First-principles data

LDA gives CsK2Cl3 in C2/m a cell volume per atom of 27.1 A^3/atom.
PBEsol predicts that Cd_{Tl} in a sheet of TlGeF₃ (1 in 4) has a total spin magnetic moment of the cell of 1 μ_B and a largest local magnetic moment (spin contribution) of 0.267 μ_B.
Measurements on the (110) surface of ZnSe (F-43m) find an electron affinity of 4.12 eV ((110) face, photoemission ionisation energy minus band gap). PBE predicts that the (110) surface of zinc-blende ZnSe in F-43m (15.9 Å film) has an electron affinity (EA) of 3.95 eV.
r²SCAN+rVV10 predicts that neutral V_{Ag} in AgCu₂Sn in P2₁/m (32-atom cell) has an electronic density of states near the Fermi level (within about 0.4 eV) of 0.256 states/eV per atom.
PBEsol predicts that Co₂ZrSi₂ in I4/mmm has a heat of formation of -0.89 eV/atom.
As measured, HfN (Fm-3m) has a work function of 3.7 eV. PBEsol predicts that the (001) surface of rock-salt HfN in Fm-3m (13.5 Å film) has a workfunction of 2.34 eV.
PBEsol gives BeZrB(112̄0) surface in P6̄m2 (5.1 Å film) a workfunction of 3.94 eV.
Experiment gives NbN (Fm-3m) a band gap of 0 eV (a metal, no gap). SCAN gives δ′-niobium nitride in P6₃/mmc a calculated band gap Eg of 0.00 eV.
PBEsol predicts that B_{C} in rock-salt titanium carbide (1 in 16) has a length of lattice vector a of 4.310 angstrom, a mean dopant-site bond length (CN = 6) of 2.196 angstrom and a relative change in volume per atom of 0.707 %.
revPBE+D3(BJ) predicts that Zn_{Li} in LiAg₃ in P6₃/mmc (under +3% of biaxial strain in the (0001) plane, 25% Zn) (remark: doubtful) has an electronic density of states near the Fermi level (within about 0.4 eV) of 0.254 states/eV per atom.
When In2O3 (Ia-3) is measured, the electron affinity is 4.45 eV. PBEsol predicts that corundum-type indium(III) oxide(0001) surface (9.8 Å film) has an electron affinity (EA) of 5.14 eV.
PBE predicts that a (001) slab of bismuth disulfide (BiS₂) in C2/m (4.4 Å film) has an electron affinity (EA) of 4.10 eV.
PBEsol gives the (100) surface of SrCu2Sb2 in P4/nmm (9.1 Å film) a workfunction of 4.07 eV.
PBEsol gives neutral Al_{As} (site 1 of 5) in Ga₄Al₄P₃As₅ in Pm (32-atom cell) a calculated ε(lowest unoccupied) − ε(highest occupied) of 0.000 eV.
PBE predicts that γ-nickel(111) surface (8.0 Å film) has an electronic density of states near the Fermi level (within about 0.2 eV) of 1.642 states/eV per atom, a spin polarisation of the electronic states near the Fermi level of -80.10 % and a largest local magnetic moment (spin contribution) of 0.677 μ_B.
GFN1-xTB (tight binding) predicts that Si₂CGe in P3m1 has an electronic density of states near the Fermi level (within about 0.4 eV) of 0.142 states/eV per atom.
r2SCAN predicts that neutral V_{O} (site 1 of 2) in Cu₄O₃ in I4₁/amd (28-atom cell) has an electronic density of states near the Fermi level (within about 0.4 eV) of 0.279 states/eV per atom, a spin polarisation of the electronic states near the Fermi level of -33.28 % and a largest local magnetic moment (spin contribution) of 0.567 μ_B.
MACE-MPA-0 (machine-learned potential) gives the (11-20) surface of GaBSb2 in R3m (4.1 Å film) a surface energy of 0.35 J m-2.
PBEsol predicts that the (10-10) surface of MgPdO2 in R-3m (3.5 Å film) has a calculated band gap Eg of 0.00 eV.
optB88-vdW predicts that Fe₂Co₃Ni₃ in P4̄m2 has an electronic density of states near the Fermi level (within about 0.4 eV) of 0.896 states/eV per atom, a spin polarisation of the electronic states near the Fermi level of -38.48 % and a largest local magnetic moment (spin contribution) of 2.619 μ_B.
PBE+D3(BJ) predicts that monoclinic indium monoselenide has an avg. interlayer spacing of 4.208 angstrom.
PBEsol predicts that neutral V_{As} in Sb₂AsS₂ in C2/m (30-atom cell, from the pure elements) has a formation energy E_f of 1.37 eV.
PBE gives W₃Mo₂Ge₄Si₆ in I4mm a heat of formation of -0.22 eV/atom.
PBEsol gives Y_{Sc} in NiAs-type scandium monotelluride (under +1% of biaxial strain in the (0001) plane, 1 in 18) an electronic density of states near the Fermi level (within about 0.4 eV) of 0.748 states/eV per atom.